DFT results

SrPd2Sn (C2/m) by hybrid DFT (HSE06) -> V/N 24 A^3/atom
NaAgS (F-43m, cubic) by DFT (r2SCAN) -> V/N 21 A^3/atom
Mg2ZnO3 (Cc), -1.2% biaxial strain in the (001) plane by rigid-ion Morse (force field) -> V/N 12 A^3/atom
Sr2Au4ZnAgAl4 (C2/m, monoclinic) by vdW-DF2 -> V/N 23 A^3/atom
RbYS2 (P-3m1, trigonal) by SOGGA -> V/N 27 A^3/atom [experimental value: RbYS2 (R-3m): volume = 26.95 Å³/atom (302 K, diffraction)]
chalcopyrite AgInS2 (I-42d), +1% uniaxial strain along [100] by DFT (r2SCAN) -> V/N 25 A^3/atom [experimental value: unstrained AgInS2 (I-42d): volume = 24.16 Å³/atom (diffraction)]
MgWRh2 (Cmmm, orthorhombic) by DFT (r2SCAN) -> V/N 15 A^3/atom
Rh2CuZn3 (Cmmm, orthorhombic) by hybrid DFT (HSE06) -> V/N 13 A^3/atom